We ran revPBE on beryllonite (BeNaPO₄) and found that its optical permittivity ε$_{opt}$ is 2.47. We ran revPBE on CuB2O4 [I-42d] and found that its optical permittivity ε$_{opt}$ is 4.99. When Ba$_3$Cr$_2$O$_8$ [No. 166] is calculated with PBEsol+U (remark: on the crystal relaxed again in that, with a U of 2.8 eV on Cr), the optical permittivity ε$_{opt}$ is 5.24. When rutile MgF$_2$ is calculated with PBE+D3, the optical permittivity ε$_{opt}$ is 2.01. In experiments on it, the electronic permittivity is 1.9 (rutile). We ran r2SCAN on Dy3Ga5O12 [Ia-3d] (on the r2SCAN+D4 structure) and found that its optical permittivity ε$_{opt}$ is 3.85. We ran PBE on Ba$_9$SrTi$_{10}$O$_{30}$ [No. 75] and found that its optical permittivity ε$_{opt}$ is 5.82. We ran r2SCAN+rVV10 on 2H-SnS2 [P-3m1] and found that its optical permittivity ε$_{opt}$ is 6.74. When it is measured, the electronic permittivity is 5.7 (along c). When NaCl-type KI is calculated with r2SCANh, the optical permittivity ε$_{opt}$ is 2.69. Experimentally, it has an electronic permittivity of 2.7 (table mostly at 300 K). We ran BLYP on tetragonal scheelite BiVO$_4$ [No. 88] and found that its optical permittivity ε$_{opt}$ is 6.77. When LiI [No. 225] is calculated with HSEsol, the optical permittivity ε$_{opt}$ is 3.99. In the lab, it shows an electronic permittivity of 3.8. When InI [No. 63] is calculated with HSE06, the optical permittivity ε$_{opt}$ is 7.53. Measurements on it find an electronic permittivity of 7.7. When 1T-ZrS2 [P-3m1] (on the r2SCAN+rVV10 structure) is calculated with r2SCAN+rVV10 with independent particles and G0W0's gap, the optical permittivity ε$_{opt}$ is 7.78. When it is measured, the electronic permittivity is 9.23 (CdI2 type, in the basal plane, 298 K, infrared reflectance). When BiCu3O2(SeO3)2Cl [Pmmn] is calculated with PBE+D3, the optical permittivity ε$_{opt}$ is 6.73. When rock salt BaSe (at the r2SCAN+D4 geometry) is calculated with r2SCAN, the optical permittivity ε$_{opt}$ is 4.77. When BaSe (Fm-3m) is measured, the electronic permittivity is 4.97 (rock-salt). We ran B3LYP on B1 RbBr and found that its optical permittivity ε$_{opt}$ is 2.32. Experiment gives it an electronic permittivity of 2.34. When Pb$_5$(PO$_4$)$_3$Cl [No. 176] (based on the r²SCAN-rVV10 crystal structure) is calculated with r2SCAN, the optical permittivity ε$_{opt}$ is 4.15. We ran PBE+D3 on fluorite-type SrCl$_2$ and found that its optical permittivity ε$_{opt}$ is 2.93. In the lab, it shows an electronic permittivity of 2.72 (fluorite). We ran PBE0 on sillenite Bi$_{12}$GeO$_{20}$ and found that its optical permittivity ε$_{opt}$ is 5.24. When lithiophilite (LiMnPO$_4$) is calculated with PBE, the optical permittivity ε$_{opt}$ is 3.27. When Be$_3$Al$_2$Si$_6$O$_{18}$ beryl (r2SCAN-optimized structure) is calculated with r2SCAN with independent particles and G0W0's gap, the optical permittivity ε$_{opt}$ is 2.22. When BaLa2ZnO5 [I4/mcm] is calculated with PBE, the optical permittivity ε$_{opt}$ is 4.80. We ran RPBE on orthorhombic YFeO$_3$ and found that its optical permittivity ε$_{opt}$ is 9.88. We ran B3LYP on CaGa$_2$O$_4$ [No. 33] and found that its optical permittivity ε$_{opt}$ is 3.11. When rock salt AgBr [No. 225] is calculated with r2SCAN0, the optical permittivity ε$_{opt}$ is 4.49. Experimentally, AgBr (Fm-3m) has an electronic permittivity of 4.5. We ran LDA on cubic AlSb and found that its optical permittivity ε$_{opt}$ is 11.7. Experiment gives it an electronic permittivity of 10.24 (zincblende, from refractive index). When t-ZrO$_2$ (based on the r²SCAN-rVV10 crystal structure) is calculated with r2SCAN, the optical permittivity ε$_{opt}$ is 5.09. When it is measured, the electronic permittivity is 4.9 (tetragonal, orientation average). When BN [F-43m] (on the r2SCAN structure) is calculated with r2SCAN with independent particles and G0W0's gap, the optical permittivity ε$_{opt}$ is 3.99. Experiment gives it an electronic permittivity of 4.46. We ran r2SCAN with independent particles and G0W0's gap on ScF$_3$ [No. 221] (r2SCAN-optimized structure) and found that its optical permittivity ε$_{opt}$ is 1.85. When perovskite KZnF3 [Pm-3m] is calculated with r2SCANh, the optical permittivity ε$_{opt}$ is 2.21. In the lab, it shows an electronic permittivity of 2.17 (single crystal, infrared reflectivity at room temperature). We ran HSE06+D3 on LiAl(PO4)(OH) [P-1] and found that its optical permittivity ε$_{opt}$ is 2.61. We ran r2SCAN on cubic NaClO$_3$ and found that its optical permittivity ε$_{opt}$ is 2.32. As measured, it has an electronic permittivity of 2.26 (square of refractive index, labelled sodium D line). We ran HSEsol on rock salt KCl and found that its optical permittivity ε$_{opt}$ is 2.27. When KCl (Fm-3m) is measured, the electronic permittivity is 2.13 (NaCl type).